Within vdW-DF-cx, Co₂ThSi (Cmcm) is found to have a ρ_calc of 9.86 g/cm^3, an energy relative to competing phases of -34 meV/atom and a DOS(EF) of 0.71 per eV per atom.

Within DFT-r2SCAN, MnIr2 (I4/mmm) is found to have a ΔHf of -0.28 eV/atom.

TcSn₄Ti₁₄HfO₄₀ (P1̄) was studied in DFT-r2SCAN, where its ΔHf equals -2.94 eV/atom.

the GaSCl (101̄7) surface (R3m) was studied in r2SCAN+rVV10, where its E_surf equals 0.41 J m-2.

Within r2SCAN+rVV10, ordered HfSe₁.₇₅S₀.₂₅ (P3m1) is found to have a volume of 24.9 Å^3/atom.

Within DFT-r2SCAN, the hollandite TiO₂ (110) surface (on: cation) is found to have an energy change upon H₂O adsorption on a metal or metalloid ion of -0.86 eV, an energy change upon NH₃ adsorption on a metal or metalloid ion of -1.06 eV and an E_ads(H₂O) − E_ads(NH₃) on a metal or metalloid ion of 0.21 eV.

VSn₂La₁₂NaO₂₄ (P1) was studied in DFT-HSE06, where its calculated bandgap energy equals 3.19 eV.

LiTh2N3 (Immm) was studied in DFT-PBEsol, where its volume equals 14.1 Å^3/atom.

Within r2SCAN+rVV10, Pt₅Na₄H₂ (P4/mnc) is found to have a shear elastic modulus of 27 GPa and a tensile modulus of 73 GPa.

the WTl₂O₆ (101) surface (P4₂/mnm) was studied in DFT-r2SCAN, where its E_surf equals 0.77 J m-2.

Ni₂Gd₃B₂N₃ (I4/mmm) was studied in DFT-r2SCAN, where its ρ_calc equals 8.73 g/cm^3, its energy relative to competing phases equals -3 meV/atom, its E_coh per atom equals 6.09 eV/atom and its DOS(EF) equals 0.28 per eV per atom.

Within DFT-r2SCAN, Re₂BC (P6̄m2) is found to have a ρ_calc of 16.10 g/cm^3, an energy relative to competing phases of 37 meV/atom, an E_coh per atom of 7.40 eV/atom and a DOS(EF) of 0.20 per eV per atom.

Sc3GeS2 (Immm) was studied in DFT-r2SCAN, where its volume equals 18.8 Å^3/atom.

Within DFT-r2SCAN, Co₃YB₂ (P6/mmm) is found to have a volume of 10.8 Å^3/atom. Experiment gives it a volume of 11.18 Å³/atom (diffraction).

Within DFT-r2SCAN, MgWO4 (Pbcn) is found to have a volume of 11.3 Å^3/atom. When MgWO4 (P2/c) is measured, the volume is 11.00 Å³/atom (diffraction).

WTi₂B₇ (R3̄m) was studied in DFT-r2SCAN, where its volume equals 8.5 Å^3/atom.

In₃Pt₂Cs (P4/nmm) was studied in r2SCAN+rVV10, where its ρ_calc equals 9.25 g/cm^3, its energy relative to competing phases equals 29 meV/atom, its E_coh per atom equals 3.96 eV/atom and its DOS(EF) equals 0.38 per eV per atom.

Within DFT-r2SCAN, Gd6O(CO3)6(OH)4 (P3) is found to have a volume of 10.5 Å^3/atom.

ZrMgCs₂O₄ (I4̄) was studied in DFT-HSE06, where its calculated Eg^dir equals 5.23 eV.

Within DFT-r2SCAN, the (116) surface of Ru3Si4 (I4122) is found to have a workfunction of 4.55 eV.

ThMnBi₂₆AsSe₁₈S₂ (P1) was studied in r2SCAN+rVV10, where its calculated bandgap energy equals 0.00 eV.

Ga₂NiCo (Fm3̄m) was studied in DFT-r2SCAN, where its net spin moment equals 0.35 μB/atom.

Mo₃TaHfY₂₃O₄₈ (P1) was studied in DFT-r2SCAN, where its B0 equals 159 GPa.

Within r2SCAN+rVV10, the ordered Ga₀.₂₅Al₀.₇₅N (101̄) surface (Cm) is found to have an E_surf of 2.48 J m-2.

Nb was studied in DFT-r2SCAN, where its volume equals 18.0 Å^3/atom. Experimentally, it has a volume of 18.07 Å³/atom (diffraction).

PrFeB4 (I4/mmm) was studied in DFT-r2SCAN (remark: 4f moments left out), where its site magnetic moment (max.) equals 2.05 μB, its μ0M equals 0.00 T, its magnitude of the spin polarisation of the Fermi-level density of states equals 0.00 % and its energy of the lowest non-ferromagnetic order relative to the ferromagnetic state equals -15 meV per magnetic atom.

Al₂GeTe₂ (P2₁/m) was studied in r2SCAN+rVV10, where its ρ_calc equals 4.14 g/cm^3, its energy relative to competing phases equals 13 meV/atom and its E_coh per atom equals 3.67 eV/atom.

the TaNaTe₂ (101̄) surface (P2₁/m) was studied in r2SCAN+rVV10, where its workfunction equals 4.09 eV.

Within DFT-r2SCAN, BaY2CuO5 (Pnma) is found to have a ρ_calc of 6.19 g/cm^3, an energy relative to competing phases of -7 meV/atom and an E_coh per atom of 6.14 eV/atom. Measurements on it find a density of 6.197 g/cm³ (orthorhombic).

The (0001) surface of Ti2Re (P-3m1) was studied in DFT-r2SCAN, where its E_surf equals 2.37 J m-2.

Within DFT-r2SCAN, HgCeNa₂F₈ (P4/nmm) is found to have a volume of 13.7 Å^3/atom.

the Al₂Ni₈Si (100) surface (P4/mmm) was studied in DFT-r2SCAN, where its E_surf equals 2.34 J m-2.